Calculations on the titanium cobalt iridium antimonide Ti4Co3IrSb4 in P-43m with TASK yield a computed band gap of 1.00 eV.
Calculations on ordered GaTe0.5Se0.5 in P-3m1 (at 4 GPa) with GW (G0W0 from r²SCAN) yield a computed band gap of 1.01 eV. In the lab, GaTe0.5Se0.5 (alloy, monoclinic, C2/m) shows a band gap of 1.8 eV (nanostructure, photoluminescence).
With r²SCANh, we obtain for SrSbAsO6 in P-31m a computed band gap of 4.38 eV.
Calculations on Ag2ZnSnS4 (silver zinc tin sulfide) in P-42c with DFT-HSE06 yield a computed band gap of 1.50 eV.
With DFT-HSE06, we obtain for WAs2 (tungsten diarsenide) in C2/m (+1.2% biaxial strain in the (100) plane) a computed band gap of 0.00 eV.
Calculations on RuCo2Si4 in R-3m with DFT (LDA) yield a computed band gap of 0.00 eV.
With PBEsol+D3(BJ), we obtain for CuTlTe2 in P-4m2 a computed band gap of 0.00 eV. Experimentally, CuTlTe2 (phase not stated) has a band gap of 0.9 eV.
With HSEsol, we obtain for BiSeBr (bismuth selenobromide) in P3m1 a computed band gap of 1.78 eV. Experimentally, BiSeBr (Pnma) has an optical gap of 1.5 eV (light polarised E parallel to c).
Calculations on Ba3Mg2Cu2Bi4 in P-3m1 (-1% biaxial strain in the (0001) plane) with DFT-r2SCAN yield a computed band gap of 0.22 eV.
With DFT-r2SCAN, we obtain for Pb2Lu2ZnW2O12 in R-3 a computed band gap of 2.87 eV.
Calculations on ZrNbSi2Bi2 in P4mm (+2.4% uniaxial strain along [001]) with DFT-HSE06 yield a computed band gap of 0.00 eV.
With DFT-HSE06, we obtain for AlB2 (aluminum diboride) in P6/mmm (+2% uniaxial strain along [1-100], other dimensions held) a computed band gap of 0.00 eV.